ScAlSi2O7 in C2 by GGA-PBEsol -> Debye temperature from elastic constants 721.9 K
ScZrCoZn intermetallic in P4mm, +3% shear strain between [001] and [100] by GGA-PBEsol -> density of states within about 0.2 eV of the Fermi energy 0.837 states/eV per atom, average Fermi velocity 2.533 10⁵ m/s, spin polarization near the Fermi level -5.67 %, highest spin magnetic moment among all atomic sites 0.644 Bohr magnetons, energy relative to the unstrained structure 2.297 meV per atom, shear component of the stress tensor 1.433 GPa
yttrium scandium sulfide (YScS2) in P4/mmm by GGA-PBEsol -> polycrystalline longitudinal sound velocity 6.317 km/s, S-wave velocity of the polycrystalline material 3.440 km/s, Debye temperature from elastic constants 429.0 K
GaAl2BN4 in I-42m, at 3 GPa by r²SCAN -> lowest zone-centre optic mode frequency (negative when imaginary) 273.5 cm-1, average κ_L at room temperature 84.92 W/(m K), phonon thermal conductivity κ_ph in the plane normal to c at room temperature 90.50 W/(m K), c-axis lattice thermal conductivity at room temperature 73.75 W/(m K), average lattice thermal conductivity of the isotopically pure crystal at room temperature 89.13 W/(m K)
VNb3 intermetallic in P4/mmm by r²SCAN -> mass density 8.091 g/cm3, average distance from each atom to its closest neighbor 2.801 angstrom, a-axis length 4.564 angstrom, c-axis length 3.247 angstrom, Nb-site bond length averaged over the 8 nearest neighbours 2.801 angstrom
Sb2AlP2As in P-3m1 by WC -> density of states within about 0.2 eV of the Fermi energy 0.379 states/eV per atom
Ca2Mg3Cu intermetallic in R-3m by r²SCAN -> electron-phonon resistivity at 300 K 11.7 μΩ·cm
SrMgS2O8 in R-3, +3% biaxial strain in the (0001) plane, other dimensions held by vdW-DF3-opt1 -> energy relative to the unstrained structure 9.987 meV per atom, mean in-plane stress (negative in compression) 4.563 GPa
Mg4SeTe3 in R3m, -0.8% biaxial strain in the (0001) plane by GGA-PBEsol (remark: without LO-TO splitting) -> highest optical phonon frequency at Γ 306 cm-1
LuIn2AuO6 in P-1 by HSE -> Debye temperature from elastic constants 353.6 K
WMo2 intermetallic in Cmmm by HSE -> computed band gap 0.00 eV
Cd2HgZnSe4 in Cm, -0.8% biaxial strain in the (001) plane by Stillinger-Weber (force field) -> lowest zone-centre optic mode frequency (negative when imaginary) 59.37 cm-1
Ru3PdAl4 intermetallic in Im-3m by r²SCAN -> bulk modulus K 213 GPa
bixbyite Al2O3 in Ia-3 by SevenNet-l3i5 (machine-learned potential) -> V/N 9.0 A^3/atom; vs experimental value: Al2O3 (R-3c): volume = 8.47 Å³/atom (diffraction)
MgSbAs in Pna21 by HSE -> computed band gap 1.21 eV
RbHgBiBr3Cl3 in P1 by r²SCAN -> electron effective mass m* 0.94 m_0